With r2SCAN, we obtain for a (010) film of HfNbZr3 (about 14 Å thick (on the ordered crystal's own axes)) a work function of 3.8 eV.
Calculations on a sheet of Cl2PRh in #156 (1 layer) with HSE06+BSE yield a binding energy of the lowest direct exciton of 1.160 eV and an energy of the lowest bright exciton of 2.387 eV.
With r2SCAN, we obtain for Mo5W2 in #139 a lattice constant a of 3.156 Å and a lattice constant c of 22.09 Å.
Calculations on a substitutional Bi impurity at the Ni site (Bi_Ni) (6-fold site) in Mo3Ni2O8 in #186 (1 in 4) with HSE06 yield a net spin moment of the cell of 5 μB.
Calculations on barium copper sulfide fluoride (BaCuSF) in #129 with r²SCAN+D4+SOC (remark: doubtful: it includes the strain energy of another functional's geometry) yield a formation energy of -2.3 eV/atom.
Experiment gives In3Pd2 (P-3m1) a formation enthalpy of -285 kJ/mol (300 K, high-temperature direct drop calorimetry). With SCAN+rVV10, we obtain for In3Pd2 in #164 (remark: doubtful: it includes the strain energy of another functional's geometry) a formation energy of -0.5 eV/atom.
When Mg0.25Zn0.75O (alloy, P63mc) is measured, the band gap is 3.83 eV (film, optical absorption). Calculations on ordered Mg0.25Zn0.75O in #63 with HSE06 yield a calculated widest gap near the Fermi level of 3.188 eV and a calculated gap between filled and empty levels of 3.188 eV.
With PBEsol+DMFT, we obtain for AlNb6Pt in #200 a largest lasting moment of a d shell in the paramagnet of 0.187 μB and a largest instantaneous moment of a d shell of 1.744 μB.
Calculations on a neutral Pu vacancy in PuNTe in P4/nmm (24-atom cell, from the pure elements) with SOGGA11 (remark: doubtful: it includes the strain energy of another functional's geometry) yield a formation energy of 7.1 eV.
With LDA, we obtain for ordered InAs0.4Sb0.6 in #12 a density of states within about 0.2 eV of the Fermi level of 0.559 states/eV per atom.
With HSE06, we obtain for the (110) surface of ordered MgSe0.5Te0.5 in #122 (17.5 Å film) a surface energy of 0.4 J/m2.
Calculations on Al4MnPt2 in #166 with r2SCAN (remark: doubtful) yield a volume of 15 Å³/atom.
With r2SCAN, we obtain for the (010) surface of HfMoN2 in #62 (6.0 Å film) a surface energy of 2.4 J/m2.
Calculations on a neutral C vacancy (V_C) (site 3 of 4) in C6Ta5Zr in #10 (24-atom cell, from the pure elements) with r2SCAN yield a formation energy of 0.9 eV.
With PBEsol, we obtain for a substitutional Si impurity at the Ge site (Si_Ge) (site 1 of 3) in CuGe4Ir3Sr2 in #21 (1 in 12) a density of states within about 0.4 eV of the Fermi level of 0.568 states/eV per atom.
Calculations on Ag3BaIn4 in #123 with r2SCAN yield a lattice constant a of 4.761 Å and a lattice constant c of 9.126 Å.